First-principles data

Crystal  Symmetry  System  experiment  Theory  Result
alpha-quartz SiO<sub>2</sub>  -  -  -  non-SCC DFTB (tight binding)  relative energy E<sub>rel</sub> (reference: I4/mmm structure) -20.28 meV atom⁻¹
Hf2ZrSiO8  Pm  -  -  GGA-PBEsol  formation enthalpy -3.25 eV/atom
TiWCO  R3m  -  -  r²SCAN  formation enthalpy -1.19 eV/atom
CoNi3  I4/mmm  +3% uniaxial strain along [001]  -  GGA-PBEsol  mean strain normal to the load axis -0.989 %
Bi<sub>3</sub>Sb<sub>5</sub>  #160  -  -  GGA-PBE  calculated VBM–CBM gap 0.00 eV
ordered Sn<sub>0.4</sub>Si<sub>0.6</sub>  #160  -  -  GFN1-xTB (tight binding)  volume 26.2 Å^3/atom
Si<sub>2</sub>CO<sub>6</sub>  #5  +2.4% uniaxial strain along [010]  -  PBE+D3  calculated min. direct gap 6.540 eV
ScNbO<sub>4</sub>  #115  -  ScNbO4 (monoclinic wolframite-type, P2/c): band gap 4.8 eV (powder, UV-vis diffuse reflectance)  LDA  calculated VBM–CBM gap 1.82 eV
ordered InP<sub>0.2</sub>As<sub>0.8</sub>  #8  -  -  LAK  calculated min. direct gap 0.723 eV
InGa<sub>2</sub>Al<sub>3</sub>P<sub>6</sub>  #8  -1.6% uniaxial strain along [001]  -  GGA-PBEsol  hole effective mass m<sub>h</sub>* harmonically averaged over directions 0.278 m_e; E(ε) − E(0) 1.388 meV atom⁻¹; σ (uniaxial, tension positive) -1.260 GPa
Si  Ia-3  +1.5% biaxial strain in the (001) plane  unstrained Si (Ia-3): volume 18.26 Å³/atom (diffraction)  SCC-DFTB (tight binding)  volume 18.9 Å^3/atom
Sr<sub>3</sub>Fe<sub>2</sub>O<sub>5</sub>  #71  -  -  PBE+U  total magnetic moment per atom 0.00 μB per atom
CrMnO<sub>4</sub>  #11  +1.6% uniaxial strain along [001]  -  MACE-MPA-0 (machine-learned potential)  E(ε) − E(0) 1.306 meV atom⁻¹; σ (uniaxial, tension positive) 2.505 GPa
Ti<sub>8</sub>C<sub>5</sub>  #166  -  -  GFN1-xTB (tight binding)  volume 11.9 Å^3/atom
ordered Sc<sub>0.5</sub>Al<sub>0.5</sub>N  #166  -  -  AM05  calculated min. direct gap 2.481 eV
InGaNAs  R3m  at 8 GPa  -  GGA-PBE  ΔV/V -7.896 %